Calculations on β-elemental tin (No. 141) ((100) plane strained biaxially by +1.2%) with r²SCAN yield a N(E) within ~0.2 eV of E$_{F}$ of 0.442 states/eV per atom, a mean carrier speed at the Fermi energy of 13.13 10⁵ m/s, a Drude ħω_p (rms average over x, y and z) of 8.937 eV, a (ρλ)_avg over directions of 8.822 10⁻¹⁶ Ω m², a strain energy of 1.255 meV per atom and an average of the two in-plane principal stresses (tension taken as positive) of 0.729 GPa.
Calculations on rock-salt titanium(IV) carbide with LDA yield a N(E) within ~0.4 eV of E$_{F}$ of 0.158 states/eV per atom.
With PBEsol, we obtain for Zr2V2CN3 (Pm) a formation enthalpy of -1.30 eV atom⁻¹.
Calculations on triclinic GePbSi$_{3}$C$_{4}$Sn (No. 1) with HSE06 yield a directional harmonic mean hole mass ⟨1/m$_{h}$*⟩⁻¹ of 0.339 m0.
Calculations on RbK2NaCl4 (P2/m) with r²SCAN yield a static ε$_{r}$ of 7.0.
With r2SCAN+D3(BJ), we obtain for HfZrS3Te (Cm) a unit-cell edge length a of 14.12 Å, a b-axis lattice constant of 3.734 Å, a lattice constant c of 6.442 Å, a density of 5.422 g/cm^3, a mean distance to the closest neighbouring atom of 2.594 Å and a ∠(a, c) of the conventional cell of 117.1 °.
Calculations on wurtzite indium mononitride (uniaxially strained by -1.6% along [11$\bar{2}$0]) with vdW-DF2 (remark: without LO-TO splitting) yield a maximum zone-center phonon frequency (no LO-TO splitting) of 508 cm-1. Experiment gives InN (F-43m) a highest zone-centre phonon of 457 cm⁻¹ (film, Raman scattering).
Calculations on cubic Pd$_{3}$V (No. 221) ((111) plane strained biaxially by +2.4%) with r2SCAN+rVV10 (remark: not the ground state) yield a magnetic moment per atom of 0.35 μB/atom.
With WC, we obtain for cubic NiScLiGe (No. 216) a formation enthalpy of -0.67 eV atom⁻¹.
With HSE06, we obtain for tetragonal CuAgAsO$_{4}$ (No. 82) (remark: doubtful: it relaxed to a cell whose proportions differ from the given one's by over 8%) a magnetic moment per atom of 0.14 μB/atom.
With PBEsol, we obtain for CsSn2F5 (I4/mmm) a calculated minimum direct energy gap of 2.939 eV.
With PBEsol, we obtain for TiRh4 (I4/mmm) an atomic volume of 13.8 A^3/atom.
Calculations on trigonal Zn$_{5}$MgSe$_{6}$ (No. 156) with evGW@r2SCAN yield a calculated VBM–CBM gap of 3.14 eV.
With PBEsol+DMFT, we obtain for W2V2SSe7 (P3m1) a maximum long-time d-shell magnetic moment in the paramagnetic phase of 0.590 μ_B, a max. d-shell μ$_{inst}$ of 1.868 μ_B and a ratio of the quasiparticle effective mass to the band mass of 1.554.
Calculations on rhombohedral RhRbS$_{2}$ (No. 166) with LDA yield a directional harmonic mean hole mass ⟨1/m$_{h}$*⟩⁻¹ of 1.062 m0.
With r2SCAN+rVV10, we obtain for tetragonal GaZnAu$_{4}$Sc$_{2}$ (No. 123) a N(E) within ~0.2 eV of E$_{F}$ of 0.453 states/eV per atom.
With TASK, we obtain for MnHgCl2 (C2/m) (+2.4% biaxial strain in the (010) plane, other dimensions held) a calculated VBM–CBM gap of 2.73 eV.
With PBEsol, we obtain for hexagonal yttrium selenide fluoride (YSeF) (No. 187) (remark: without LO-TO splitting) a maximum zone-center phonon frequency (no LO-TO splitting) of 341 cm-1.
With r²SCAN, we obtain for tetragonal CaAgRbH$_{4}$ (No. 107) an atomic volume of 18.8 A^3/atom.
With HSE06, we obtain for tetragonal Ru$_{2}$LaSi$_{2}$B (No. 123) a N(E) within ~0.2 eV of E$_{F}$ of 0.298 states/eV per atom, a shear modulus (VRH average) of 118.8 GPa, a Hill Young's modulus E$_{H}$ of 292.2 GPa, an elastic tensor component C$_{11}$ of 402.0 GPa, an elastic tensor component C$_{12}$ of 129.9 GPa and an elastic tensor component C$_{13}$ of 68.52 GPa.
With LDA, we obtain for orthorhombic NiPtCoMn (No. 47) ((001) plane strained biaxially by -1.5%) a magnetic moment per atom of 1.19 μB/atom.
With PBEsol, we obtain for orthorhombic TiSc$_{2}$O (No. 65) (in the unit cell of Sc$_{2}$ZrO) a N(E) within ~0.2 eV of E$_{F}$ of 0.998 states/eV per atom, a mean carrier speed at the Fermi energy of 2.444 10⁵ m/s, a Drude ħω_p (rms average over x, y and z) of 3.304 eV and a (ρλ)_avg over directions of 12.99 10⁻¹⁶ Ω m².
Calculations on tetragonal Cu$_{3}$MgPd$_{2}$ (No. 123) (in the unit cell of Pd$_{2}$AgCu$_{3}$) with PBEsol yield a calculated VBM–CBM gap of 0.00 eV.
Calculations on tetragonal Ba$_{2}$SeTe (No. 123) with N12 yield a formation enthalpy of -1.74 eV atom⁻¹.